When a substitutional Se impurity at the I site (Se_I) in Ba2OI2 (Ibam, no. 72) (x_Se = 12.5%) is calculated with PBE, the a-axis lattice constant is 7.779 angstrom, the cell parameter along the b axis is 13.90 angstrom, the unit-cell edge length c is 6.890 angstrom, the average distance from the impurity site to the 10 nearest atoms is 3.823 angstrom and the change in average atomic volume is -1.549 %.

When CuInAl (Fmmm, no. 69) is calculated with PBEsol, the a-axis lattice constant is 5.076 angstrom, the cell parameter along the b axis is 8.847 angstrom, the unit-cell edge length c is 9.023 angstrom, the density is 6.732 g/cm^3, the average nearest-neighbour interatomic distance is 2.636 angstrom and the smallest interatomic separation is 2.538 angstrom.

When Sr2OS (R-3m, no. 166) is calculated with PBEsol, the a-axis lattice constant is 3.906 angstrom, the unit-cell edge length c is 19.45 angstrom, the density is 4.330 g/cm^3, the average nearest-neighbour interatomic distance is 2.721 angstrom and the smallest interatomic separation is 2.661 angstrom.

We ran PBE on Fe substituting for Ir in A15 Ti3Ir (Pm-3n) (1 in 8) and found that its a-axis lattice constant is 5.005 angstrom, its average distance from the impurity site to the 12 nearest atoms is 2.771 angstrom and its change in average atomic volume is -0.619 %.

We ran PBEsol on magnesium peroxide (R-3m, no. 166) and found that its a-axis lattice constant is 3.170 angstrom, its unit-cell edge length c is 10.39 angstrom, its density is 3.103 g/cm^3, its average nearest-neighbour interatomic distance is 1.679 angstrom and its smallest interatomic separation is 1.478 angstrom. When MgO2 (Pa-3) is measured, the density is 3.3 g/cm³.

When a substitutional Pt impurity at the Ag site (Pt_Ag) (site 2 of 2) in Ag3In (Cmmm, no. 65) (+0.5% biaxial strain in the (110) plane, 1/24 doping) is calculated with PBEsol, the a-axis lattice constant is 5.787 angstrom, the cell parameter along the b axis is 5.881 angstrom, the unit-cell edge length c is 4.159 angstrom, the average distance from the impurity site to the 12 nearest atoms is 2.903 angstrom and the change in average atomic volume is -0.619 %.

When a substitutional N impurity at the C site (N_C) (next to 1 Si and 3 Ti) in TiSiC2 (P3m1, no. 156) (1 in every 16, with -1.5% equibiaxial strain parallel to (0001) in the ordered crystal's frame) is calculated with PBEsol, the a-axis lattice constant is 3.131 angstrom, the unit-cell edge length c is 10.62 angstrom, the average distance from the impurity site to the 4 nearest atoms is 1.939 angstrom and the change in average atomic volume is -0.458 %.

We ran r2SCAN on Mg3SeTe2 (C2/m, no. 12) and found that its a-axis lattice constant is 21.26 angstrom, its cell parameter along the b axis is 4.096 angstrom, its unit-cell edge length c is 7.097 angstrom, its density is 4.639 g/cm^3, its average nearest-neighbour interatomic distance is 2.846 angstrom and its cell angle beta (conventional cell) is 109.4 degrees.

When cadmium antimonide (Pbca, no. 61) is calculated with PBE, the a-axis lattice constant is 6.601 angstrom, the cell parameter along the b axis is 8.414 angstrom, the unit-cell edge length c is 8.722 angstrom, the density is 6.422 g/cm^3, the average nearest-neighbour interatomic distance is 2.854 angstrom and the smallest interatomic separation is 2.853 angstrom. In the lab, it shows a = 6.47 Å (300 K, on the paper's own axes) and a density of 6.92 g/cm³ (300 K).

We ran PBE on ordered Cd0.5Zn0.5Te (R3m, no. 160) and found that its a-axis lattice constant is 4.519 angstrom and its unit-cell edge length c is 22.27 angstrom.

When a substitutional N impurity at the S site (N_S) in a sheet of tungsten disulfide (on 1 of 24 sublattice sites) is calculated with PBEsol, the a-axis lattice constant is 3.139 angstrom, the thickness between the outermost atoms is 3.321 angstrom, the average distance from the impurity site to the 3 nearest atoms is 2.000 angstrom and the ΔA_atom/A_atom is -0.417 %.

We ran PBE on TiMo2 (Fmmm, no. 69) and found that its a-axis lattice constant is 3.150 angstrom, its cell parameter along the b axis is 4.569 angstrom, its unit-cell edge length c is 13.26 angstrom, its density is 8.347 g/cm^3, its average nearest-neighbour interatomic distance is 2.694 angstrom and its smallest interatomic separation is 2.675 angstrom.

We ran PBEsol on a substitutional Cd impurity at the In site (Cd_In) in ordered In0.5Al1.5O3 (R3, no. 146) (on 1 of 4 sublattice sites) and found that its a-axis lattice constant is 4.970 angstrom, its unit-cell edge length c is 13.34 angstrom, its average distance from the impurity site to the 6 nearest atoms is 2.240 angstrom and its change in average atomic volume is 0.323 %.

When a substitutional Tc impurity at the Ru site (Tc_Ru) (site 1 of 2) in triclinic ruthenium tetraphosphide (on 1 of 6 sublattice sites) is calculated with PBEsol, the a-axis lattice constant is 4.695 angstrom, the cell parameter along the b axis is 7.153 angstrom, the unit-cell edge length c is 7.496 angstrom, the average distance from the impurity site to the 6 nearest atoms is 2.350 angstrom and the change in average atomic volume is 0.330 %.

We ran PBEsol on Sc2YGaN4 (Pmmm, no. 47) and found that its a-axis lattice constant is 3.177 angstrom, its cell parameter along the b axis is 4.638 angstrom and its unit-cell edge length c is 6.298 angstrom.

When a substitutional Ag impurity at the Ir site (Ag_Ir) in cubic Laves phase SrIr2 (on 1 of 16 sublattice sites) is calculated with PBEsol, the a-axis lattice constant is 7.673 angstrom, the average distance from the impurity site to the 6 nearest atoms is 2.805 angstrom and the change in average atomic volume is 1.013 %.

We ran PBE on BaAg2SnSe4 (I222, no. 23) and found that its a-axis lattice constant is 7.146 angstrom, its cell parameter along the b axis is 7.712 angstrom, its unit-cell edge length c is 8.571 angstrom, its density is 5.538 g/cm^3, its average nearest-neighbour interatomic distance is 2.681 angstrom and its smallest interatomic separation is 2.565 angstrom. As measured, BaAg2SnSe4 (I222) has a = 7.115, b = 7.499, c = 8.338 Å (298 K, diffraction, on the paper's own axes) and a density of 5.88 g/cm³ (orthorhombic, calculated from X-ray cell).

When As substituting for N (site 3 of 6) in Ga2AlN3 (P3m1) (1 in 18) is calculated with PBE, the a-axis lattice constant is 3.237 angstrom, the unit-cell edge length c is 15.77 angstrom, the average distance from the impurity site to the 4 nearest atoms is 2.314 angstrom and the change in average atomic volume is 4.750 %.

When Sc substituting for La in Sr2LaRuO6 (R-3) (1 in 4) is calculated with PBEsol (remark: not the ground state), the a-axis lattice constant is 5.844 angstrom, the unit-cell edge length c is 14.09 angstrom, the average distance from the impurity site to the 6 nearest atoms is 2.119 angstrom and the change in average atomic volume is -4.301 %.

We ran r2SCAN on lithium niobite (P6_3/mmc, no. 194) and found that its a-axis lattice constant is 2.903 angstrom, its unit-cell edge length c is 10.43 angstrom, its density is 5.748 g/cm^3, its average nearest-neighbour interatomic distance is 2.118 angstrom and its smallest interatomic separation is 2.112 angstrom. In the lab, it shows a = 2.921, c = 10.459 Å (diffraction).

When vacancy-ordered double perovskite cesium hexachloroplatinate (Fm-3m, no. 225) is calculated with PBEsol, the a-axis lattice constant is 10.21 angstrom. Measurements on it find a = 10.19 Å (powder).

We ran PBEsol on a substitutional Rb impurity at the Ba site (Rb_Ba) in double perovskite Ba2CaOsO6 (on 1 of 8 sublattice sites) (remark: not the ground state) and found that its a-axis lattice constant is 8.322 angstrom, its average distance from the impurity site to the 12 nearest atoms is 3.019 angstrom and its change in average atomic volume is 0.006 %.

We ran PBEsol on a substitutional Si impurity at the As site (Si_As) (site 1 of 2) in Al7P2As2Sb3 (Cm, no. 8) (on 1 of 6 sublattice sites) and found that its a-axis lattice constant is 7.107 angstrom, its cell parameter along the b axis is 4.104 angstrom, its unit-cell edge length c is 23.88 angstrom, its average distance from the impurity site to the 4 nearest atoms is 2.440 angstrom and its change in average atomic volume is -0.106 %.

We ran PBEsol on a substitutional Sn impurity at the In site (Sn_In) in InGaAlP3 (P3m1, no. 156) (on 1 of 4 sublattice sites) and found that its a-axis lattice constant is 3.965 angstrom, its unit-cell edge length c is 9.696 angstrom, its average distance from the impurity site to the 4 nearest atoms is 2.524 angstrom and its change in average atomic volume is 0.417 %.

When a substitutional As impurity at the Ge site (As_Ge) (site 3 of 3) in ordered Ge0.25Si0.75 (P3, no. 143) (on 1 of 9 sublattice sites) is calculated with PBE, the a-axis lattice constant is 6.754 angstrom, the unit-cell edge length c is 6.421 angstrom, the average distance from the impurity site to the 4 nearest atoms is 2.477 angstrom and the change in average atomic volume is 0.030 %.

We ran PBE on Zn substituting for Sn in Mg6HgSn (P4/mmm) (1 in 4) and found that its a-axis lattice constant is 4.440 angstrom, its unit-cell edge length c is 8.883 angstrom, its average distance from the impurity site to the 12 nearest atoms is 3.100 angstrom and its change in average atomic volume is -1.182 %.

When a substitutional P impurity at the Ge site (P_Ge) (next to 4 Si) in ordered Sn0.2Si0.3Ge0.5 (Imm2, no. 44) (x_P = 10%) is calculated with r2SCAN, the a-axis lattice constant is 4.105 angstrom, the cell parameter along the b axis is 20.50 angstrom, the unit-cell edge length c is 5.643 angstrom, the average distance from the impurity site to the 4 nearest atoms is 2.374 angstrom and the change in average atomic volume is -1.064 %.

We ran r2SCAN on a substitutional In impurity at the Pb site (In_Pb) (5-fold site) in Pb2SO5 (C2/m, no. 12) (x_In = 12.5%) and found that its a-axis lattice constant is 13.73 angstrom, its cell parameter along the b axis is 5.692 angstrom, its unit-cell edge length c is 7.036 angstrom, its average distance from the impurity site to the 5 nearest atoms is 2.435 angstrom and its change in average atomic volume is -0.863 %.

We ran PBEsol on brookite TiO2 (Pbca) and found that its a-axis lattice constant is 5.123 angstrom, its cell parameter along the b axis is 9.171 angstrom, its unit-cell edge length c is 5.442 angstrom, its density is 4.149 g/cm^3, its average nearest-neighbour interatomic distance is 1.876 angstrom and its smallest interatomic separation is 1.857 angstrom. As measured, it has a = 9.19 Å (oP24, on the paper's own axes) and a density of 4170 kg/m³ (brookite).

When a substitutional P impurity at the O site (P_O) in Zn2HfO4 (I4_1/amd, no. 141) (on 1 of 16 sublattice sites) is calculated with PBEsol, the a-axis lattice constant is 6.182 angstrom, the average distance from the impurity site to the 4 nearest atoms is 2.458 angstrom and the change in average atomic volume is 3.266 %.

We ran PBEsol on TiTaAlC (P-3m1, no. 164) and found that its a-axis lattice constant is 3.056 angstrom and its unit-cell edge length c is 13.76 angstrom.

We ran PBEsol on a substitutional N impurity at the O site (N_O) in layered LiTiO2 (on 1 of 14 sublattice sites) and found that its a-axis lattice constant is 2.892 angstrom, its unit-cell edge length c is 14.77 angstrom, its average distance from the impurity site to the 6 nearest atoms is 2.038 angstrom and its change in average atomic volume is 0.796 %.